| formula | space group | system | functional | result | experiment |
|---|---|---|---|---|---|
| InZnNbHf | No. 99 | - | SCAN | DOS near EF (about ±0.2 eV) 0.538 states/eV per atom; mean Fermi speed 4.044 10⁵ m/s | - |
| NbTi₂W₆Ta₃ | No. 71 | - | PBEsol | bulk elastic modulus 241 GPa | - |
| LaKCs₂Cl₆ | No. 225 | - | r2SCAN | crystal density 2.882 g/cc; avg. NN distance rNN 3.047 Å; a-axis lattice constant 11.48 Å; mean bond length between the La site and its 6 nearest neighbours 2.768 Å | - |
| zircon-type ScVO4 | I41/amd | - | HSE06 | a-axis lattice constant 6.775 Å; lattice parameter c 6.098 Å; crystal density 3.794 g/cc; avg. NN distance rNN 1.764 Å; average distance between Sc and its 8 nearest neighbours 2.247 Å | a = 6.779, c = 6.132 Å (powder X-ray diffraction), density 3600 kg/m³, or 3.6 g/cm³ |
| ZnPt2In | Pmm2 | +1% biaxial strain in the (010) plane | HSE12 | lowest zone-centre optic mode frequency (negative when imaginary) 44.90 cm⁻¹ | - |
| CoNb₂ | No. 140 | - | r²SCAN+rVV10 | DOS near EF (about ±0.2 eV) 0.848 states/eV per atom | - |
| RhAgRb₂F₆ | No. 225 | - | r²SCAN+D3(BJ) | direction-averaged optical dielectric constant 3.206; direction-averaged n(0) 1.790; optical anisotropy Δn (ne − no) 0.000 | - |
| chalcopyrite AlGaN₂ | - | -2.25% biaxial strain in (001), no Poisson relaxation | PET-OMat-S (machine-learned potential) | lowest zone-centre optic mode frequency (negative when imaginary) 211.4 cm⁻¹ | - |
| Cu2GaAlO4 | Pnnm | - | r2SCAN | ΔEf -1.89 eV/atom | - |
| La2CuAuZn4Ge2 | Amm2 | - | GAM | DOS near EF (about ±0.4 eV) 0.469 states/eV per atom; ΔE_mix vs. I4mm LaAuZn₂Ge and I4mm LaCuZn₂Ge 5.829 meV atom⁻¹ | - |
| RhAsS | P213 | - | r2SCAN | a-axis lattice constant 5.808 Å; crystal density 7.116 g/cc; avg. NN distance rNN 2.337 Å | RhAsS (pyrite-type derivative): density 7.22 g/cm³ (298 K, X-ray density) |
| CsI | Fm-3m | - | HSE06 | calculated Eg^dir 4.815 eV | CsI (Pm-3m): band gap 6.4 eV (host lattice of activated phosphor) |